Calculated properties

Within AM05, NiNbSi (F-43m, no. 216) is found to have a mean atomic volume of 14.7 Å³/atom.

CuAl2-type NiTa2 (I4/mcm, no. 140) was studied in EAM (force field), where its mean atomic volume equals 15.4 Å³/atom. As measured, NiTa2 (I4/mcm) has a volume of 15.55 Å³/atom (diffraction).

CaSrF4 (P4/nmm) was studied in PET-MAD-S 1.6+D3(BJ) (machine-learned potential), where its mean atomic volume equals 15.2 Å³/atom.

InAg2 (P6_3/mmc, no. 194) was studied in PBEsol, where its mean atomic volume equals 18.7 Å³/atom.

Pb3STe2 (I4/mmm, no. 139) was studied in rSCAN, where its mean atomic volume equals 32.1 Å³/atom.

Cu2TlTe2 (I4/mmm) was studied in revPBE, where its mean atomic volume equals 26.9 Å³/atom.

Within PBEsol, ordered Sn2.25Si0.75O4 (C222, no. 21) (biaxially strained by +3% in the (001) plane) is found to have a mean atomic volume of 15.0 Å³/atom.

Within PET-MAD-S 1.6 (machine-learned potential), PbAgF6 (P-1, no. 2) is found to have a mean atomic volume of 15.6 Å³/atom.